Calculations on cubic barium zirconate (Pm-3m, No. 221) ((110)-plane biaxial strain: +1.6%, cell clamped out of plane) with PBE (remark: without LO-TO splitting) yield a highest-frequency Γ mode without LO–TO splitting of 445 1/cm. Experiment gives unstrained BaZrO3 (cubic perovskite, Pm-3m) a highest zone-centre phonon of 520 cm⁻¹ (ceramic, IR spectroscopy).
Calculations on tetragonal WSi2 (I4/mmm) (-0.5% biaxial strain in the (001) plane) with PBEsol (remark: without LO-TO splitting) yield a highest-frequency Γ mode without LO–TO splitting of 443 1/cm. As measured, WSi2 (I4/mmm) has a highest zone-centre phonon of 450 cm⁻¹ (film, Raman scattering).
Calculations on cubic antiperovskite Ca3NBi with PET-OMAD-S (machine-learned potential) (remark: without LO-TO splitting) yield a highest-frequency Γ mode without LO–TO splitting of 312 1/cm.
Calculations on rock-salt silver chloride ((111) biaxial strain, ε = +1.6%) with r2SCAN (remark: without LO-TO splitting) yield a highest-frequency Γ mode without LO–TO splitting of 122 1/cm. As measured, unstrained AgCl (Fm-3m) has a highest zone-centre phonon of 119 cm⁻¹ (25 K, far-infrared reflection).